bcc Ba: theory against experiment

### Volume
| source | value | notes |
|---|---|---|
| rSCAN | 66.38 Å³/atom | calculated |
| r2SCAN+D3(BJ)-ATM | 63.34 Å³/atom | calculated |
| PBE+D3(BJ) | 61.79 Å³/atom | calculated |
| DFT-r2SCAN | 65.05 Å³/atom | calculated |
| revPBE | 66.93 Å³/atom | calculated |
| DFT-PBE | 63.49 Å³/atom | calculated |
| MACE-MPA-0 (machine-learned potential) | 62.41 Å³/atom | calculated |
| OFR2 | 61.75 Å³/atom | calculated |
| DFT (LDA) | 53.79 Å³/atom | calculated |
| BEEF-vdW | 62.43 Å³/atom | calculated |
| DFT-PBEsol | 58.14 Å³/atom | calculated |
| LAK | 68.2 Å³/atom | calculated |
| r2SCAN, at 300 K with vibrations | 66.21 Å³/atom | calculated |
| DFT-HSE06 | 67.02 Å³/atom | calculated |
| expt. | 63.44 Å³/atom | 300 K, diffraction |
| expt. | 62.50 Å³/atom | 5 K, diffraction |

### C44
| source | value | notes |
|---|---|---|
| DFT (LDA) | 12.07 GPa | calculated |
| optB88-vdW | 10.18 GPa | calculated |
| AM05 | 10.8 GPa | calculated |
| DFT-PBE | 10.39 GPa | calculated |
| PBE0 | 10.5 GPa | calculated |
| optB86b-vdW | 11.1 GPa | calculated |
| DFT-HSE06 | 10.1 GPa | calculated |
| DFT-r2SCAN | 9.26 GPa | calculated |
| SCAN | 9.1 GPa | calculated |
| DFT-PBEsol | 11.27 GPa | calculated |
| PW91 | 10.53 GPa | calculated |
| PET-MAD-S 1.6 (machine-learned potential) | 9.02 GPa | calculated |
| MACE-MPA-0 (machine-learned potential) | 8.36 GPa | calculated |
| RPBE | 9.4 GPa | calculated |
| expt. | 9.5 GPa | 300 K, inelastic neutron scattering |

### Cohesive energy
| source | value | notes |
|---|---|---|
| r2SCAN+rVV10 | 2.23 eV/atom | calculated |
| DFT-r2SCAN | 2.04 eV/atom | calculated |
| expt. | 1.86 eV per atom | sublimation energy |
| expt. | 177.8 kJ/mol, or 1.843 eV per atom | standard enthalpy of atomization |